Tl2InN3O6 in C2; rSCAN; volume per atom 16.0 Å3/atom
Ba3Ti4O9 in R-3m, neutral Ti vacancy (site 1 of 2), 32-atom cell; DFT-r2SCAN; electronic density of states near the Fermi level (within about 0.4 eV) 0.267 states/eV per atom; DOS spin polarization near E_F 67.62 %; total magnetization of the cell 4 μ_B; largest atomic spin magnetic moment 0.625 μ_B
Sn₂Hf₂S₇Se in #156, neutral hafnium vacancy defect (Vac_Hf) (site 1 of 2), 36 atoms per supercell; r2SCAN+D3(BJ); mean radial displacement of the defect's first coordination shell (positive outward) -0.225 Å; maximum host-atom displacement 0.838 Å
Zn₃TeS₂ in #36; Stillinger-Weber (force field); v_t (polycrystal) 2.722 km s⁻¹; Debye temperature from elastic wave velocities 320.4 K
TaSi₂C₃ in #8, hafnium substituting for tantalum (Hf_Ta) (site 2 of 2), 1 in every 6 substituted; MACE-MPA-0 (machine-learned potential); energy of substitution -0.74 eV
Pd2Au5Ag2 in C2/m; DFT-HSE06; calculated bandgap energy 0.00 eV
Cu₂La₂CaO₆(101) surface in #139, t_film = 3.7 Å; DFT-r2SCAN; specific surface energy 1.06 J/m2
Rb₂N₃I in #127, selenium substituting for iodine (Se_I), 1 in every 8 substituted; DFT-HSE06; lattice parameter a 6.314 Å; cell length c 8.190 Å; average bond length at the dopant site (18 nearest neighbors) 4.073 Å; ΔV/V (per-atom volumes) -0.683 %
CuLuSi(11-20) surface in #194, t_film = 8.1 Å; N12 (remark: doubtful); electronic density of states near the Fermi level (within about 0.2 eV) 0.300 states/eV per atom
Au₃Nb₂(110) surface in #139, t_film = 8.1 Å; HSEsol; electron work function 4.50 eV
AsS₂ in #4, zinc substituting for arsenic (Zn_As) (site 3 of 4), 1 in every 8 substituted; rVV10; total magnetization of the cell 1 μ_B; largest atomic spin magnetic moment 0.205 μ_B
PtBaAs₂O₈ in #12; RS-DDH; calculated widest band gap in the vicinity of the Fermi level 4.268 eV; calculated E_gap (HOMO-LUMO) 4.268 eV
CrCaO₃, slab cut parallel to the (001) plane, about 8 Å thick, with sulfur in place of the outermost oxygen; DFT-HSE06 (remark: doubtful); calculated bandgap energy 0.74 eV
InCo₂U₂ in #127; DFT-r2SCAN; lattice parameter a 7.388 Å; cell length c 3.249 Å; vs expt.: a = 7.361 Å (X-ray diffraction)
V8Ni in I4/mmm, neutral V vacancy (8-fold site), 27-atom cell, V-rich; DFT-HSE06 (remark: doubtful: it includes the strain energy of another functional's geometry); defect formation energy 2.93 eV
Sn₂O₃ in #12, neutral tin vacancy defect (Vac_Sn) (3-fold site), O-rich limit, 30-atom supercell; HSE06+D3(BJ) (remark: doubtful: it includes the strain energy of another functional's geometry); defect formation energy 0.88 eV
CdRbCO₃F in #188, cesium substituting for rubidium (Cs_Rb), 1 in every 6 substituted; OFR2 (remark: doubtful: it includes the strain energy of another functional's geometry); energy of substitution 0.08 eV
Al₂In₆N₅P₃ in #1, germanium substituting for aluminum (Ge_Al) (next to 1 N), 1 in every 4 substituted; DFT-HSE06 (remark: doubtful: it includes the strain energy of another functional's geometry); energy of substitution 2.17 eV
cubic perovskite FeBaO₃; DFT-r2SCAN (remark: doubtful); DOS spin polarization near E_F 32.26 %
CaPt5Sb in P-1, neutral Pt vacancy (12-fold site), 42-atom cell; DFT-r2SCAN; electronic density of states near the Fermi level (within about 0.4 eV) 0.543 states/eV per atom
GaCuGe(110) surface in #216, t_film = 4.1 Å; DFT-PBEsol; electron work function 4.52 eV
CsFeCl4 in Pnma; DD-r2SCANH; calculated widest band gap in the vicinity of the Fermi level 6.002 eV; calculated E_gap (HOMO-LUMO) 6.002 eV; largest atomic spin magnetic moment 4.181 μ_B
In₃CuIr₂Mg₃ in #189, cadmium substituting for magnesium (Cd_Mg), 1 in every 9 substituted; DFT-HSE06; electronic density of states near the Fermi level (within about 0.4 eV) 0.329 states/eV per atom
AlIn₅As₆ in #157, neutral arsenic vacancy defect (Vac_As) (site 1 of 3), 36 atoms per supercell; DFT-r2SCAN; mean radial displacement of the defect's first coordination shell (positive outward) -0.189 Å; maximum host-atom displacement 0.665 Å
YBr₃ in #148, two-dimensional (2D) nanosheet, 1L nanosheet; HISS; electron affinity (EA) 2.96 eV
Hf4ZrSe10 in C2/m, sheet, 1 layer; r2SCAN+D3(BJ); ionization potential 5.91 eV
NiPtCo₅Fe₅ in #44, neutral cobalt vacancy defect (Vac_Co) (site 2 of 5), 24 atoms per supercell; DFT-r2SCAN (remark: doubtful: the result may have an error that comes from the set-up or the analysis); mean radial displacement of the defect's first coordination shell (positive outward) -0.050 Å
Hg₃BeTe₃S in #160; SevenNet-0 (machine-learned potential); volume per atom 30.5 Å3/atom
KNaTeBr6 in P312, (11-20) surface, 11.0 Å film; DFT-r2SCAN; specific surface energy 0.25 J/m2
Nb₃Ta₂CN₄ in #187, molybdenum substituting for niobium (Mo_Nb) (site 2 of 2), 1 in every 12 substituted; DFT-r2SCAN; electronic density of states near the Fermi level (within about 0.4 eV) 0.239 states/eV per atom
wurtzite MgTe in #186, tungsten substituting for magnesium (W_Mg), 1 in every 36 substituted; DFT-PBEsol; total magnetization of the cell 4 μ_B; largest atomic spin magnetic moment 2.416 μ_B
BeAg2SiTeSe3 in P1; DFT-HSE06; calculated density 5.403 g/cm3; mean nearest-neighbour distance 2.376 Å; lattice parameter a 5.930 Å; b lattice parameter 6.082 Å; cell length c 6.676 Å; mean separation ⟨d⟩ between tellurium and its 4 closest neighbors 2.622 Å